## ordered Ga0.5Al0.5Se in P-6m2
HSE06+D3 results
calculated lowest direct band-gap energy E_dir: 2.381 eV
median optical transition energy E_med: 6.105 eV

## LaCoAuGa2 in P4/nmm
r2SCAN meta-GGA results
density: 9.374 g/cc
average nearest-neighbour interatomic distance: 2.607 Å
lattice constant a: 4.439 Å
cell parameter along the c axis: 9.606 Å
⟨d_NN⟩ (Co site, 5-fold coordination): 2.386 Å

## WPt7 in I4/mmm
GFN1-xTB (tight binding) results
lowest ω_opt(Γ) (< 0 if imaginary): -61.00 1/cm

## Ta5VCo10 in Immm, +3% (001) biaxial strain, out-of-plane dimension fixed
r2SCAN meta-GGA results
remark: doubtful: it relaxed to a cell whose proportions differ from the given one's by over 8%
N(E) within ~0.4 eV of E_F: 0.584 states/eV per atom
spin polarisation in the vicinity of the Fermi level: 35.14 %
highest spin moment of any atom: 1.747 μ_B
energy difference ΔE with respect to the unstrained lattice: 34.30 meV per atom
average in-plane stress (σ_xx + σ_yy)/2 (tensile > 0): 13.07 GPa

## SrAgSn in P-6m2
r2SCAN meta-GGA results
formation energy per atom: -0.56 eV per atom

## Ba2PdNiSb2 in P-6m2, +2.4% (0001) biaxial strain, out-of-plane dimension fixed
HISS results
remark: doubtful: the cells may be in different spin or electronic states, so their differences needn't come from the stated change
magnetic moment per atom: 0.19 Bohr magnetons per atom

## SbSnPS6 in R3
PBEsol+D3(BJ) results
remark: doubtful: it includes the strain energy of another functional's geometry
formation energy per atom: -0.30 eV per atom

## B20 RuGe in P213
HSE06 hybrid DFT results
remark: doubtful
calculated lowest direct band-gap energy E_dir: 0.671 eV
experimental value: band gap 0.15 eV (B20 cubic, ceramic, electrical resistivity)

## CdSn3S3Te in R3m
r2SCAN meta-GGA results
formation energy per atom: -0.39 eV per atom

## SnTe3 in P4/nmm, initial structure: P4/nmm
BEEF-vdW results
formation energy per atom: -0.09 eV per atom

## ordered Cd0.75Hg0.25S in R3m, +3% (11-20) biaxial strain, out-of-plane dimension fixed
Stillinger-Weber (force field) results
energy difference ΔE with respect to the unstrained lattice: 20.38 meV per atom
average in-plane stress (σ_xx + σ_yy)/2 (tensile > 0): 4.133 GPa

## TaW3S7Te in P3m1
TM results
N(E) within ~0.4 eV of E_F: 0.211 states/eV per atom